formula; space group; system; experiment; method; remark; calculated band gap [eV]
LaPt4Al3; #12; -; -; mBEEF; -; 0.00
NbS2; #187; 2D form, number of layers: 2; bulk NbS2 (P63/mmc): band gap 0 eV (a metal, no gap); rVV10; -; 0.00
GaAlPAs; P3m1; (11-20) surface, 7.8 Å film; -; HSE06; -; 2.27
MoNiB2 (0 0 1) surface; #62; d_slab = 8.9 Å; -; HSE06; -; 0.00
KBaHgSb; #216; -; -; DD-r²SCANH; doubtful: the k-points may have missed a band edge, or a crossing of bands; 1.50
SrZn; -; (001) slab, thickness of about 12 Å, with substitution of the outermost Zn by Hg; -; optPBE-vdW; -; 0.00
Ti3Pd3GeSi2; #44; -; -; optPBE-vdW; -; 0.75
Hf3ZrC2Sn2; #156; -; -; HISS; -; 0.00
CaPtSn (10-10) surface; #189; d_slab = 12.7 Å; -; r²SCAN+SOC; -; 0.00
KP; #19; -; -; PBEsol+D3(BJ); -; 1.04
La3Cu; #44; -; -; HSE06; -; 0.00
AcZnPO (1 0 0) surface; #129; d_slab = 6.1 Å; -; HISS; -; 1.58
Cu7GaSi2 (1 0 0) surface; #139; d_slab = 5.9 Å; -; PBEsol; -; 0.00
UW3N8; Pm-3m; -; -; HISS; -; 0.00
V2Co2Au; #127; -; -; HSE06; -; 0.00
BaSrPtGe (11-20) surface; #160; d_slab = 6.6 Å; -; HSE12s; -; 0.00
MgZn2HgSe2Te2; #6; -; -; B1WC; -; 1.46
CaIrO3; Pnma; (001) surface, 7.9 Å film; bulk CaIrO3 (post-perovskite, Cmcm): band gap 0.34 eV (resistivity); HSE06; -; 0.00
Sr8BiSb3O2; Amm2; -; -; M06-SX; doubtful: a reported test of magnetic order or of stability may not show what is said of it; 1.58
Li2TiF6; #162; -; -; HSEsol; -; 6.78
SrGa2S4; #97; -; SrGa2S4 (orthorhombic, Fddd): band gap 4.4 eV; LDA; -; 2.52
InAl4N2P3 (11-20) surface; #160; d_slab = 7.3 Å; -; HSE12s+SOC; -; 1.93
CoCu2Al (0 1 0) surface; #12; d_slab = 4.0 Å; -; HSE06; -; 0.00
Zn7Al (1 0 0) surface; #139; d_slab = 7.7 Å; -; PBEsol; -; 0.00
Au6GeBi2 (0001) surface; #164; d_slab = 5.8 Å; -; HSE06; -; 0.00
ordered Mo0.5W0.5O3; #99; -; -; HSE06@PBE; -; 1.80
Y3PtZn3Si2 (10-10) surface; #189; d_slab = 5.9 Å; -; LDA; -; 0.00
PtAgCu2; P4/mmm; (110) surface, 5.9 Å film; -; PBEsol; -; 0.00
Zr4CuC2N; #166; -; -; HSE06; -; 0.00
YPt2Pd3 (0001) surface; #166; d_slab = 14.0 Å; -; HSE06; -; 0.00
YScN2; I41/amd; (001) surface, 7.0 Å film; -; HSE06; -; 1.33
Cu2Bi2O2SSe; P4mm; -; BiCuOS0.5Se0.5 (alloy, P4/nmm): band gap 0.89 eV (infrared diffuse reflectance); LDA; -; 0.23